First-principles data

At the LDA (VWN) level, Ca2SnO4 [Pbam] shows a theoretical VBM–CBM gap of 2.6 eV. In the lab, Ca2SnO4 (Pbam) shows a band gap of 5.05 eV.
At the PBE+SOC level, an As substitutional on Si in A15 V$_{3}$Si [No. 223] (doped with 25% arsenic) (remark: doubtful) shows a DOS within ~0.4 eV of E$_{F}$ of 1.056 states/eV per atom.
At the HSE03 level, a Nb substitutional on Sn in ordered Sn$_{0.5}$Si$_{0.5}$O$_{2}$ [No. 113] (1 of 4 replaced) shows a theoretical HOMO-LUMO energy gap ΔE$_{HL}$ of 1.881 eV, a net spin magnetization integrated over the cell of 1 μB and a highest spin magnetic moment among all atomic sites of 0.781 μB.
According to r2SCAN meta-GGA, TiS$_{2}$ [No. 164] (remark: doubtful: it includes the strain energy of another functional's geometry) has a ΔH$_{f}$ of -1.5 eV/atom. Measurements on it find a formation enthalpy of -407 kJ/mol (powder, thermochemical tables of Kubaschewski et al.).
According to RPBE, Bi$_{2}$InGaO$_{6}$ [No. 146] (remark: doubtful: it includes the strain energy of another functional's geometry) has an energy of mixing ΔE$_{mix}$ (reference states: BiInO$_{3}$ and BiGaO$_{3}$, both in space group R32) of -2.660 meV/atom.
At the MACE-MPA-0 (machine-learned potential) level, SnGe$_{2}$O$_{6}$ [No. 5] shows an atomic volume of 21 Å³ per atom.
At the DFT (PBE) level, rock-salt SnS shows a theoretical VBM–CBM gap of 0.0 eV. As measured, SnS (orthorhombic distorted rocksalt) has a band gap of 1.1 eV.
At the PET-MAD-S 1.6 (machine-learned potential) level, a (100) slab of ordered PbS$_{0.8}$Se$_{0.2}$ [No. 12] (thickness t = 12.3 Å) shows a surface energy γ of 0.4 J/m^2.
At the HSE06 hybrid DFT level, ordered Cs$_{0.5}$K$_{1.5}$S$_{3}$ [No. 8] shows a theoretical VBM–CBM gap of 2.5 eV.
According to r2SCAN meta-GGA, a (11-20) slab of MgIn$_{2}$HfO$_{6}$ [No. 164] (thickness t = 3.5 Å) has a CBM depth below vacuum of 3.8 eV.
At the WC level, a (010) slab of ordered Zr$_{0.5}$Ti$_{0.5}$O$_{2}$ [No. 11] (thickness t = 3.6 Å) (remark: doubtful: it includes the strain energy of another functional's geometry) shows a surface energy γ of 0.6 J/m^2.
At the r2SCAN meta-GGA level, Ba$_{2}$NaAgCu$_{2}$O$_{4}$ [No. 2] shows a compression modulus of 46 GPa.
According to DFT-LDA, a freestanding sheet of W$_{2}$MoS$_{4}$Se$_{2}$ (remark: doubtful) has an ionisation energy of 6.1 eV.
At the DFT (PBE) level, ordered Ta$_{5}$Ge$_{1.5}$Si$_{1.5}$ [No. 42] shows a unit-cell edge length a of 9.353 Å, a lattice parameter b of 12.05 Å and a cell parameter along the c axis of 9.352 Å.
According to DFT (PBEsol), a (11-20) slab of Si$_{3}$C [No. 160] (thickness t = 8.2 Å) has a mean nearest-neighbor separation of 1.996 Å, a z$_{max}$ − z$_{min}$ of the slab's atomic positions of 8.004 Å and a separation of the closest pair of atoms of 1.825 Å.
At the DFT (PBEsol) level, a Ge substitutional on As (site 1 of 3) in ordered GaP$_{0.25}$As$_{0.75}$ [No. 6] (doped with 16.7% germanium) shows a unit-cell edge length a of 6.568 Å, a lattice parameter b of 3.929 Å, a cell parameter along the c axis of 6.823 Å, a doped-site bond distance d$_{avg}$, averaged over the 4 nearest neighbours of 2.421 Å and a lattice volume change on a per-atom basis of 0.039 %.
According to MACE-MPA-0 (machine-learned potential), N substituting for C in Zr2CS MAX phase [P63/mmc] (1 in 8) has a substitution energy E$_{sub}$ of -1.2 eV.
According to r²SCANh, neutral Ti on the Ba site in tetragonal BaTiO$_{3}$ (supercell of 40 atoms) (remark: doubtful: the moment doesn't fit the electron count, so bands are partly filled on this k-mesh) has a theoretical width of the largest electronic gap close to E$_{F}$ of 1.900 eV, a theoretical HOMO-LUMO energy gap ΔE$_{HL}$ of 0.000 eV, a net spin magnetization integrated over the cell of 1.5 μB and a highest spin magnetic moment among all atomic sites of 0.607 μB. Experiment gives undoped BaTiO3 (tetragonal, P4mm) a band gap of 3.2 eV (approximate).
At the r2SCAN meta-GGA level, a freestanding sheet of MnZnCl$_{4}$ shows a theoretical VBM–CBM gap of 2.9 eV.
According to DFT (PBE), the (11-20) surface of FePtSi4 [R-3m] (5.7 Å film) (remark: doubtful) has an electron work function of 4.8 eV.
At the HSE06 hybrid DFT level, a slab model of the (001) surface of AgCl (about 11 Å thick, with copper in place of the outermost silver) shows a theoretical smallest valence-to-conduction band gap at the same k-point of 2.905 eV.
According to DFT (PBE), ZrN [No. 194] has a DOS within ~0.4 eV of E$_{F}$ of 0.274 states/eV per atom.
At the DFT (PBE) level, a (100) slab of MnP-type RhGe (thickness t = 8.5 Å) (remark: doubtful: it includes the strain energy of another functional's geometry) shows a surface energy γ of 1.9 J/m^2.
According to r2SCAN meta-GGA, Ti$_{4}$Fe$_{5}$CoGa$_{2}$ [No. 38] (remark: doubtful) has a DOS within ~0.4 eV of E$_{F}$ of 0.550 states/eV per atom, a spin polarization P close to the Fermi level of 0.55 % and a highest spin magnetic moment among all atomic sites of 2.350 μB.